LaOBr (P4/nmm) by an estimate of Ce³⁺'s light (r²SCAN+U ΔSCF and a learned potential's force constants) -> estimated Stokes shift of Ce³⁺ 0.53 eV, estimated width of each of Ce³⁺'s two emission bands at 300 K 287 meV
La12OCl34 (P-1, no. 2) by an estimate of Ce³⁺'s light (r²SCAN+U ΔSCF and a learned potential's force constants) -> estimated Stokes shift of Ce³⁺ 0.45 eV, estimated width of each of Ce³⁺'s two emission bands at 300 K 275 meV
LiSr2Mg2AlN4 (P21/m) by an estimate of Ce³⁺'s light (PBEsol ΔSCF and a learned potential's force constants) -> estimated Stokes shift of Ce³⁺ 0.17 eV, estimated width of each of Ce³⁺'s two emission bands at 300 K 176 meV
LaMg2PN4 (I-42m, no. 121) by an estimate of Ce³⁺'s light (r²SCAN+U ΔSCF and a learned potential's force constants) -> estimated Stokes shift of Ce³⁺ 0.20 eV, estimated width of each of Ce³⁺'s two emission bands at 300 K 186 meV
Ca2SiS4 (Pnma), site: Ca1 by an estimate of Ce³⁺'s light (r²SCAN+U ΔSCF and a learned potential's force constants) -> estimated Stokes shift of Ce³⁺ 0.30 eV, estimated width of each of Ce³⁺'s two emission bands at 300 K 215 meV
Lu2BeO4 (Pnma) by an estimate of Ce³⁺'s light (r²SCAN+U ΔSCF and a learned potential's force constants) -> estimated Stokes shift of Ce³⁺ 0.31 eV, estimated width of each of Ce³⁺'s two emission bands at 300 K 249 meV
H-lanthanum borate (P2_1/m, no. 11) by an estimate of Ce³⁺'s light (r²SCAN+U ΔSCF and a learned potential's force constants) -> estimated Stokes shift of Ce³⁺ 0.21 eV, estimated width of each of Ce³⁺'s two emission bands at 300 K 191 meV
calcium strontium orthosilicate (Pnma, no. 62) by an estimate of Ce³⁺'s light (PBEsol ΔSCF and a learned potential's force constants) -> estimated Stokes shift of Ce³⁺ 0.51 eV, estimated width of each of Ce³⁺'s two emission bands at 300 K 297 meV
LiBaMgSiN3 (C2/m, no. 12) by an estimate of Ce³⁺'s light (PBEsol ΔSCF and a learned potential's force constants) -> estimated Stokes shift of Ce³⁺ 0.20 eV, estimated width of each of Ce³⁺'s two emission bands at 300 K 179 meV
Ca2BN2H (Pnma) by an estimate of Ce³⁺'s light (PBEsol ΔSCF and a learned potential's force constants) -> estimated Stokes shift of Ce³⁺ 0.44 eV, estimated width of each of Ce³⁺'s two emission bands at 300 K 317 meV
Cs8K4La4H3F21 (P-1, no. 2) by an estimate of Ce³⁺'s light (r²SCAN+U ΔSCF and a learned potential's force constants) -> estimated Stokes shift of Ce³⁺ 0.26 eV, estimated width of each of Ce³⁺'s two emission bands at 300 K 314 meV
Ba5(BO3)3Br (Pnma) by an estimate of Ce³⁺'s light (r²SCAN+U ΔSCF and a learned potential's force constants) -> estimated Stokes shift of Ce³⁺ 0.17 eV, estimated width of each of Ce³⁺'s two emission bands at 300 K 164 meV